At the r²SCAN level, Sc₃AgN (P4/mbm, #127) shows a unscreened plasma energy of free electrons of 1.72 eV, a least unscreened plasma energy over polarisations of 1.62 eV, a lowest plasmon of 12.17 eV, a sunlight absorbed by an opaque piece of 55 %, a daylight through a 10 nm film of 32 % and a width of hyperbolic range of 0.00 eV.

At the r²SCAN level, CaPd₄Al₈ (I4/mmm, #139) shows a unscreened plasma energy of free electrons of 4.61 eV, a least unscreened plasma energy over polarisations of 4.08 eV, a lowest plasmon of 16.05 eV, a plasmonic quality −ε1/ε2 at 633 nm of 0.20, a sunlight absorbed by an opaque piece of 39 % and a daylight through a 10 nm film of 27 %.

According to r²SCAN, DyPd₂Ge₂ (I4/mmm, #139) has a unscreened plasma energy of free electrons of 5.52 eV, a least unscreened plasma energy over polarisations of 4.65 eV, a lowest plasmon of 14.95 eV, a plasmonic quality −ε1/ε2 at 633 nm of 0.42, a sunlight absorbed by an opaque piece of 41 % and a daylight through a 10 nm film of 45 %.

According to r²SCAN, Y₈C₃OS₄ (R-3m, #166) has a unscreened plasma energy of free electrons of 3.79 eV, a least unscreened plasma energy over polarisations of 3.66 eV, a lowest plasmon of 1.32 eV, a width of clear window above plasmon of 0.26 eV, a sunlight absorbed by an opaque piece of 63 % and a daylight through a 10 nm film of 55 %.

According to r²SCAN, Au₂RhIn (I-4m2, #119) has a unscreened plasma energy of free electrons of 5.93 eV, a least unscreened plasma energy over polarisations of 4.97 eV, a plasmonic quality −ε1/ε2 at 633 nm of 0.01, a sunlight absorbed by an opaque piece of 41 %, a daylight through a 10 nm film of 29 % and a width of hyperbolic range of 0.00 eV.

At the r²SCAN level, Nb₄Ru₅In (P4/mmm, #123) shows a unscreened plasma energy of free electrons of 3.74 eV, a least unscreened plasma energy over polarisations of 1.36 eV, a lowest plasmon of 11.34 eV, a sunlight absorbed by an opaque piece of 42 %, a daylight through a 10 nm film of 13 % and a width of hyperbolic range of 0.00 eV.

At the r²SCAN level, Sr₂Ag₃GaGe₄ (P-4m2, #115) shows a unscreened plasma energy of free electrons of 4.37 eV, a least unscreened plasma energy over polarisations of 2.06 eV, a lowest plasmon of 12.96 eV, a sunlight absorbed by an opaque piece of 43 %, a daylight through a 10 nm film of 26 % and a width of hyperbolic range of 0.00 eV.

At the r2SCAN+rVV10 level, Y8MgS4 (I4/m) shows a unscreened plasma energy of free electrons of 2.04 eV, a lowest plasmon of 13.64 eV, a plasmonic quality −ε1/ε2 at 633 nm of 0.01, a sunlight absorbed by an opaque piece of 51 %, a daylight through a 10 nm film of 41 % and a width of hyperbolic range of 0.00 eV.

According to r²SCAN, MgZnAl (P-62m, #189) has a unscreened plasma energy of free electrons of 6.84 eV, a least unscreened plasma energy over polarisations of 6.63 eV, a lowest plasmon of 13.14 eV, a plasmonic quality −ε1/ε2 at 633 nm of 0.88, a sunlight absorbed by an opaque piece of 22 % and a daylight through a 10 nm film of 14 %.

At the r²SCAN level, LaIrZn (Pnma, #62) shows a unscreened plasma energy of free electrons of 3.59 eV, a least unscreened plasma energy over polarisations of 3.08 eV, a lowest plasmon of 12.90 eV, a sunlight absorbed by an opaque piece of 42 %, a daylight through a 10 nm film of 18 % and a width of hyperbolic range of 0.00 eV.

According to r²SCAN, Y₅Pd₄Ge₆ (Immm, #71) has a unscreened plasma energy of free electrons of 2.25 eV, a least unscreened plasma energy over polarisations of 1.60 eV, a lowest plasmon of 15.29 eV, a sunlight absorbed by an opaque piece of 52 %, a daylight through a 10 nm film of 25 % and a width of hyperbolic range of 0.00 eV.

At the r²SCAN level, YNiGa (Pnma) shows a unscreened plasma energy of free electrons of 3.49 eV, a least unscreened plasma energy over polarisations of 2.86 eV, a lowest plasmon of 14.06 eV, a plasmonic quality −ε1/ε2 at 633 nm of 0.18, a sunlight absorbed by an opaque piece of 41 % and a daylight through a 10 nm film of 30 %.

At the r²SCAN level, Ni8GaAs2 (Immm) shows a unscreened plasma energy of free electrons of 3.54 eV, a least unscreened plasma energy over polarisations of 2.99 eV, a lowest plasmon of 18.91 eV, a plasmonic quality −ε1/ε2 at 633 nm of 0.43, a sunlight absorbed by an opaque piece of 37 % and a daylight through a 10 nm film of 29 %.

At the r²SCAN level, Ca2HfPt4Ga3 (P-4m2) shows a unscreened plasma energy of free electrons of 2.90 eV, a least unscreened plasma energy over polarisations of 1.96 eV, a lowest plasmon of 13.46 eV, a plasmonic quality −ε1/ε2 at 633 nm of 0.47, a sunlight absorbed by an opaque piece of 42 % and a daylight through a 10 nm film of 32 %.

According to r²SCAN, PtSi (P4/nmm, #129) has a unscreened plasma energy of free electrons of 4.60 eV, a lowest plasmon of 21.27 eV, a sunlight absorbed by an opaque piece of 50 %, a daylight through a 10 nm film of 26 %, a width of hyperbolic range of 0.00 eV and a mean interband ε2 from 800 to 2500 nm of 19. Experiment gives PtSi (Pnma) a plasma energy of 3.69 eV (film, IR ellipsometry).

At the r²SCAN level, MgCuSi (C2/m, #12) shows a unscreened plasma energy of free electrons of 5.68 eV, a least unscreened plasma energy over polarisations of 5.00 eV, a lowest plasmon of 15.94 eV, a sunlight absorbed by an opaque piece of 41 %, a daylight through a 10 nm film of 22 % and a width of hyperbolic range of 0.00 eV.

At the r²SCAN level, ordered ScMg₀.₅Zn₀.₅Rh₂ (R-3m, #166) shows a unscreened plasma energy of free electrons of 5.19 eV, a lowest plasmon of 12.21 eV, a plasmonic quality −ε1/ε2 at 633 nm of 0.36, a sunlight absorbed by an opaque piece of 41 %, a daylight through a 10 nm film of 31 % and a width of hyperbolic range of 0.00 eV.

According to r²SCAN, Ba₂ScO₄ (I4/mmm, #139) has a unscreened plasma energy of free electrons of 1.43 eV, a least unscreened plasma energy over polarisations of 1.22 eV, a lowest plasmon of 2.12 eV, a width of clear window above plasmon of 3.36 eV, a sunlight absorbed by an opaque piece of 79 % and a daylight through a 10 nm film of 97 %.

At the r2SCAN+rVV10 level, CoPd₂Te₆ (C2/m, #12) shows a unscreened plasma energy of free electrons of 3.89 eV, a least unscreened plasma energy over polarisations of 3.17 eV, a lowest plasmon of 18.10 eV, a plasmonic quality −ε1/ε2 at 633 nm of 0.38, a sunlight absorbed by an opaque piece of 35 % and a daylight through a 10 nm film of 21 %.

At the r²SCAN level, NiAl (P2₁3, #198) shows a unscreened plasma energy of free electrons of 2.84 eV, a lowest plasmon of 18.73 eV, a sunlight absorbed by an opaque piece of 46 %, a daylight through a 10 nm film of 26 % and a mean interband ε2 from 800 to 2500 nm of 38.

At the r²SCAN level, Fe₃Co (Cmmm, #65) shows a unscreened plasma energy of free electrons of 6.35 eV, a least unscreened plasma energy over polarisations of 6.26 eV, a lowest plasmon of 7.05 eV, a plasmonic quality −ε1/ε2 at 633 nm of 0.05, a sunlight absorbed by an opaque piece of 38 % and a daylight through a 10 nm film of 23 %.

According to r²SCAN, Pd5BiAs (P4/mmm) has a unscreened plasma energy of free electrons of 4.53 eV, a least unscreened plasma energy over polarisations of 4.32 eV, a lowest plasmon of 19.46 eV, a plasmonic quality −ε1/ε2 at 633 nm of 0.17, a sunlight absorbed by an opaque piece of 41 % and a daylight through a 10 nm film of 23 %.

At the r²SCAN level, Ca₂IrGe₃ (Fmmm, #69) shows a unscreened plasma energy of free electrons of 3.24 eV, a least unscreened plasma energy over polarisations of 2.00 eV, a lowest plasmon of 14.72 eV, a plasmonic quality −ε1/ε2 at 633 nm of 0.15, a sunlight absorbed by an opaque piece of 52 % and a daylight through a 10 nm film of 41 %.

According to r²SCAN, BaIn₂Sn (P2₁/m, #11) has a unscreened plasma energy of free electrons of 2.83 eV, a least unscreened plasma energy over polarisations of 1.63 eV, a lowest plasmon of 10.45 eV, a sunlight absorbed by an opaque piece of 44 %, a daylight through a 10 nm film of 20 % and a width of hyperbolic range of 0.00 eV.

At the r²SCAN level, La₆CoIn₂C (R-3, #148) shows a unscreened plasma energy of free electrons of 2.27 eV, a least unscreened plasma energy over polarisations of 2.16 eV, a lowest plasmon of 11.05 eV, a sunlight absorbed by an opaque piece of 45 %, a daylight through a 10 nm film of 23 % and a width of hyperbolic range of 0.00 eV.

At the r²SCAN level, Mg₂Ta₂Ir₃ (R-3m, #166) shows a unscreened plasma energy of free electrons of 3.66 eV, a least unscreened plasma energy over polarisations of 3.15 eV, a lowest plasmon of 16.71 eV, a sunlight absorbed by an opaque piece of 53 %, a daylight through a 10 nm film of 24 % and a width of hyperbolic range of 0.00 eV.

According to r²SCAN, La₄In₂O (I4/mmm, #139) has a unscreened plasma energy of free electrons of 1.59 eV, a least unscreened plasma energy over polarisations of 1.50 eV, a lowest plasmon of 10.87 eV, a plasmonic quality −ε1/ε2 at 633 nm of 0.05, a sunlight absorbed by an opaque piece of 48 % and a daylight through a 10 nm film of 34 %.

According to r²SCAN, Y₂C (P6₃/mmc, #194) has a unscreened plasma energy of free electrons of 2.29 eV, a least unscreened plasma energy over polarisations of 1.96 eV, a lowest plasmon of 11.21 eV, a sunlight absorbed by an opaque piece of 63 %, a daylight through a 10 nm film of 42 % and a width of hyperbolic range of 0.00 eV.

According to r²SCAN, Lu₅Ir₃ (P6₃/mcm, #193) has a unscreened plasma energy of free electrons of 2.55 eV, a lowest plasmon of 14.13 eV, a plasmonic quality −ε1/ε2 at 633 nm of 0.16, a sunlight absorbed by an opaque piece of 42 %, a daylight through a 10 nm film of 24 % and a width of hyperbolic range of 0.00 eV.

According to r²SCAN, Ba5Ag6 (Cmmm) has a unscreened plasma energy of free electrons of 2.80 eV, a least unscreened plasma energy over polarisations of 2.18 eV, a lowest plasmon of 7.51 eV, a plasmonic quality −ε1/ε2 at 633 nm of 0.49, a sunlight absorbed by an opaque piece of 42 % and a daylight through a 10 nm film of 44 %.

At the r²SCAN level, Ru (P6₃/mmc, #194) shows a unscreened plasma energy of free electrons of 8.53 eV, a least unscreened plasma energy over polarisations of 7.98 eV, a lowest plasmon of 10.55 eV, a plasmonic quality −ε1/ε2 at 633 nm of 0.48, a sunlight absorbed by an opaque piece of 23 % and a daylight through a 10 nm film of 6 %.

At the r²SCAN level, YMg₂Cu₂ (P2₁/m, #11) shows a unscreened plasma energy of free electrons of 4.02 eV, a least unscreened plasma energy over polarisations of 3.60 eV, a lowest plasmon of 12.07 eV, a plasmonic quality −ε1/ε2 at 633 nm of 0.53, a sunlight absorbed by an opaque piece of 36 % and a daylight through a 10 nm film of 30 %.